DFT results

At the r2SCAN+rVV10 level, orthorhombic TaCuKRbSe<sub>4</sub> (#22) shows a volume per atom of 29 Å3/atom.
According to DFT-HSE06, trigonal TaSrSbO<sub>6</sub> (#149) has a volume per atom of 15 Å3/atom.
At the DFT-HSE06 level, monoclinic TiMg<sub>6</sub>O<sub>8</sub> (#12) shows a volume per atom of 10 Å3/atom.
According to DFT-r2SCAN, trigonal Ti<sub>4</sub>Cr<sub>2</sub>In<sub>2</sub>N<sub>5</sub> (#164) has a volume per atom of 12 Å3/atom.
At the r2SCAN+rVV10 level, TcCd7As16 (I222) shows a volume per atom of 24 Å3/atom.
At the DFT-r2SCAN level, LuGaO3 (R-3) shows a volume per atom of 12 Å3/atom.
At the DFT-r2SCAN level, Sr3Lu4O9 (R3) shows a volume per atom of 15 Å3/atom.
At the DFT-r2SCAN level, Fe3NiAl4 (P4/mmm) shows a volume per atom of 12 Å3/atom.
According to DFT-r2SCAN, tetragonal Al<sub>11</sub>AuTi<sub>4</sub> (#139) has a volume per atom of 15 Å3/atom.
When AuCrS2 (R3m) is measured, the volume is 18.78 Å³/atom (diffraction). At the r2SCAN+rVV10 level, rhombohedral AuCrS2 (No. 166) shows a volume per atom of 19 Å3/atom.
At the DFT-HSE06 level, cubic Nd<sub>3</sub>La<sub>5</sub>O<sub>12</sub> (#199) shows a volume per atom of 18 Å3/atom.
At the DFT-r2SCAN level, trigonal Hf<sub>5</sub>Sc<sub>2</sub>Na<sub>2</sub>N<sub>8</sub> (#164) shows a volume per atom of 13 Å3/atom.
At the r2SCAN+rVV10 level, Hg3BeTe4 (P-43m) shows a volume per atom of 31 Å3/atom.
According to DFT-HSE06, orthorhombic ordered Mg<sub>0.8</sub>Zn<sub>0.2</sub>O (#71) has a volume per atom of 9 Å3/atom.
According to DFT-r2SCAN, Mg6O5(O2) (P4/mmm) has a volume per atom of 10 Å3/atom.
According to r2SCAN+rVV10, monoclinic Bi<sub>3</sub>KO<sub>3</sub>SIF (#11) has a volume per atom of 20 Å3/atom.
According to DFT-r2SCAN, trigonal Pt<sub>7</sub>Co<sub>3</sub>Mn<sub>2</sub> (#164) has a volume per atom of 14 Å3/atom.
At the DFT-r2SCAN level, monoclinic IrSr<sub>3</sub>O<sub>6</sub> (#14) shows a volume per atom of 15 Å3/atom.
According to DFT-r2SCAN, Pb3Ru3O10 (P23) has a volume per atom of 13 Å3/atom.
At the DFT-r2SCAN level, orthorhombic BaSiSe<sub>2</sub>S (#62) shows a volume per atom of 27 Å3/atom.
According to r2SCAN+rVV10, hexagonal boron monoselenide (#190) has a volume per atom of 17 Å3/atom.
According to DFT-r2SCAN, monoclinic Ti<sub>4</sub>Sc<sub>3</sub>Mn<sub>5</sub>O<sub>16</sub> (#3) has a volume per atom of 12 Å3/atom.
In the lab, VHgAgO4 (C2) shows a volume of 14.04 Å³/atom (293 K, diffraction). At the DFT-r2SCAN level, orthorhombic VHgAgO<sub>4</sub> (#62) shows a volume per atom of 14 Å3/atom.
According to DFT-r2SCAN, Ti4Au2AlN2 (P63/mmc) has a volume per atom of 14 Å3/atom.
According to PBE0, monoclinic CaBaLi<sub>3</sub>PN<sub>4</sub> (#4) has a volume per atom of 13 Å3/atom.
According to DFT-r2SCAN, tetragonal Mn<sub>3</sub>Ta<sub>3</sub>N (#109) has a volume per atom of 14 Å3/atom.
At the r2SCAN+rVV10 level, tetragonal Ac<sub>2</sub>La<sub>3</sub>BaSb<sub>2</sub>Te<sub>4</sub> (#123) shows a volume per atom of 37 Å3/atom.
According to DFT-r2SCAN, hexagonal CuZr<sub>2</sub>N (#194) has a volume per atom of 16 Å3/atom.
According to r2SCAN+U, rhombohedral Sc<sub>3</sub>FeNiLi<sub>3</sub>O<sub>8</sub> (#166) has a volume per atom of 10 Å3/atom.
According to r2SCAN+rVV10, monoclinic ThY<sub>2</sub>SrTe<sub>6</sub> (#12) has a volume per atom of 37 Å3/atom.
In experiments on Sr3P4O13 (P-1), the volume is 13.49 Å³/atom (diffraction). According to DFT-r2SCAN, triclinic strontium tetraphosphate (#2) has a volume per atom of 14 Å3/atom.
At the DFT-r2SCAN level, ZrW4Cu (P4/nmm) shows a volume per atom of 16 Å3/atom.